According to r2SCAN+rVV10, InPS<sub>4</sub> in P-1 has a computed E<sub>g</sub> of 2.2 eV. As measured, InPS4 (I-4) has a band gap of 3.44 eV.
According to HSE, SnNb(PO4)2 in C2/m has a computed E<sub>g</sub> of 2.2 eV.
According to HSE, CsBaVO4 in No. 62 has a computed E<sub>g</sub> of 5.7 eV.
At the r2SCAN+rVV10 level, RbKPdCl<sub>4</sub> in Pmmm shows a computed E<sub>g</sub> of 1.7 eV.
At the HSE level, Mg<sub>6</sub>Ge<sub>2</sub>Si in Immm shows a computed E<sub>g</sub> of 0.5 eV.
At the HSE level, Sn<sub>2</sub>GeS<sub>4</sub> in P2<sub>1</sub>/c shows a computed E<sub>g</sub> of 2.2 eV.
According to HSE, Ba<sub>3</sub>Sr<sub>3</sub>As<sub>2</sub>P<sub>4</sub> in P-62m has a computed E<sub>g</sub> of 1.1 eV.
According to HSE, KCuZrSe<sub>3</sub> in Cmcm has a computed E<sub>g</sub> of 1.0 eV. Experimentally, KCuZrSe3 (Cmcm) has a band gap of 0.9 eV (powder, diffuse reflectance).
According to HSE, PbIn<sub>2</sub>Br<sub>2</sub>Cl<sub>2</sub> in C2/m has a computed E<sub>g</sub> of 2.3 eV.
At the r2SCAN+U level, KUCl<sub>4</sub> in C2/c shows a computed E<sub>g</sub> of 0.3 eV.
At the HSE level, AgIn<sub>5</sub>Te<sub>4</sub>Se<sub>4</sub> in P-42m shows a computed E<sub>g</sub> of 0.7 eV.
At the HSE level, Os2NBr8 in P-1 shows a computed E<sub>g</sub> of 0.7 eV.
According to HSE, BaAu<sub>2</sub>O<sub>2</sub> in I4<sub>1</sub>/amd has a computed E<sub>g</sub> of 2.6 eV.
According to HSE, Sc3NS2 in P-3m1 has a computed E<sub>g</sub> of 0.0 eV.
According to r²SCAN, PbCrTcO<sub>6</sub> in P312 has a computed E<sub>g</sub> of 0.1 eV.
According to HSE, MgCuSb in P6<sub>3</sub>/mmc has a computed E<sub>g</sub> of 0.0 eV.